MgLi2SiS2Se2 [Pm], Pm order with 58% unlike pairs; r2SCAN (remark: doubtful: it includes the strain energy of another functional's geometry); E − E(C2 ordering): 3.178 meV per atom
Ti5Ge2Si3 [P2/m], at 3 GPa; PBEsol; volume: 14.3 Å^3/atom
MgPbSn2Te4 [Imma], Imma ordered phase, 46% dissimilar pairs; LDA (remark: doubtful: it includes the strain energy of another functional's geometry); E − E(P2/m ordering): 0.129 meV per atom
NbW3S4Se4 [P-6m2], -3% biaxial strain in the (0001) plane, other dimensions held; HSE06+D3(BJ); calculated energy gap: 0.00 eV
LuScRh2Te2 [P-4m2]; HSE06; calculated energy gap: 0.53 eV
SrIn2 [P6/mmm]; PET-OMAD-S (machine-learned potential); C44: 26.98 GPa; VRH Poisson's ratio: 0.257; polycrystalline longitudinal elastic wave velocity vl: 2.850 km/s; transverse sound velocity vt of the polycrystalline aggregate: 1.630 km/s; Debye temperature derived from elastic moduli: 175.7 K
GeAs2S2Te2 [Pmm2]; PET-OMat-S (machine-learned potential) (remark: without LO-TO splitting); highest-frequency Γ mode without LO–TO splitting: 383 cm^-1
WNi4Al3 [I4/mmm], same cell size and shape as WRu4Al3; HSE06; density of states within about 0.2 eV of the Fermi energy: 0.388 states/eV per atom
HfFeCoSi [P4_222]; PBEsol; calculated energy gap: 0.00 eV
Cs2NaRhF6 [Fm-3m]; LDA; CBM effective mass: 1.74 m₀
TaCuSi [P6_3/mmc]; HSE06; density of states within about 0.2 eV of the Fermi energy: 0.218 states/eV per atom; polycrystalline shear modulus in the Voigt-Reuss-Hill approximation: 102.2 GPa; Young's modulus E in the Hill approximation: 262.1 GPa; C11: 343.9 GPa; C12: 151.5 GPa; C13: 146.3 GPa
Ag5Co2S4Br [Imm2]; PBEsol; volume: 17.9 Å^3/atom
Li4H16As3PC4O12 [P1]; r2SCAN+D4 (remark: doubtful: the cell isn't fully relaxed); calculated energy gap: 5.38 eV
Pd5Au [P4/mmm]; PBEsol; density of states within about 0.2 eV of the Fermi energy: 1.711 states/eV per atom; polycrystalline shear modulus in the Voigt-Reuss-Hill approximation: 50.76 GPa; Young's modulus E in the Hill approximation: 140.4 GPa; C11: 284.2 GPa; C12: 136.5 GPa; C13: 182.3 GPa
rock-salt CsF [Fm-3m]; LDA; CBM effective mass: 0.56 m₀
Fe2Co5Ni [I4/mmm], -3% uniaxial strain along [001]; PBEsol; lattice constant a: 4.991 Å; c-axis length: 6.752 Å; volumetric mass density: 9.184 g/cc; average nearest-neighbour interatomic distance: 2.442 Å; shortest Fe nearest-neighbour distance: 2.442 Å; longest Fe bond length in the first coordination shell: 2.495 Å
Ga6Al2P5Sb3 [R3m], biaxially strained by +0.8% in the (11-20) plane; PET-OMAD-S (machine-learned potential); volume: 23.4 Å^3/atom
HfHgS2 [R-3m]; PET-OMAD-S (machine-learned potential); E_form: -1.16 eV atom⁻¹
LiHg2TlTe4 [I-42m]; PBEsol+D3(BJ); E_form: -0.20 eV atom⁻¹
C5H5NTe3 [P-1]; optB88-vdW; calculated energy gap: 0.24 eV
2H-BaNiO3, biaxially strained by +2% in the (11-20) plane; HSE06 (remark: doubtful); CBM effective mass: 1.34 m₀
Ca2ScNbO6 [Fm-3m]; HSE06; calculated energy gap: 4.34 eV
FeCoPd6 [P4/mmm], biaxially strained by -2.25% in the (001) plane; PBEsol; net magnetic moment μ: 0.88 μB/atom
ZnSiSbAs [I2_12_12_1]; PET-MAD-S 1.6 (machine-learned potential) (remark: without LO-TO splitting); highest-frequency Γ mode without LO–TO splitting: 359 cm^-1
Li2CuIn [F-43m]; MACE-MPA-0 (machine-learned potential); minimum optical phonon frequency ω_min at the Γ point (imaginary modes negative): 122.8 cm^-1
Pb2SnHf3O9 [Cmmm]; LAK (remark: doubtful: it includes the strain energy of another functional's geometry); E_form: -2.84 eV atom⁻¹
Cd4MnS4Se [I-4], non-spin-polarized; rVV10+U (remark: doubtful: it includes the strain energy of another functional's geometry); energy referenced to the solution from a ferromagnetic initial guess: 4129 meV per Mn atom
PbCdSn2Te4 [I4/mmm]; HSE06; calculated energy gap: 0.00 eV
CoPt3 [Pm-3m]; PBEsol; C12: 215.6 GPa; C44: 130.8 GPa; max. atomic spin moment ms: 1.905 μ_B; VRH Poisson's ratio: 0.325; polycrystalline longitudinal elastic wave velocity vl: 4.620 km/s; transverse sound velocity vt of the polycrystalline aggregate: 2.350 km/s; vs lab value: C44 102 GPa (L12 ordered (Cu3Au type), single crystal, 300 K, inelastic neutron scattering), ordered moment 1.64 μB (L1_2 ordered, for Co, bulk, chemically ordered, polarized neutron scattering)
CsBaBi [P4/nmm], at p = 3 GPa; PBEsol; hole effective mass (harmonic mean over directions): 0.533 m₀; polycrystalline shear modulus in the Voigt-Reuss-Hill approximation: 3.46 GPa; Young's modulus E in the Hill approximation: 9.89 GPa; C11: 29.54 GPa; C12: 17.12 GPa
CoCuAs [F-43m]; LDA; E_form: 0.03 eV atom⁻¹
Be2Pb2SSe3 [P3m1]; r2SCAN; volume: 25.1 Å^3/atom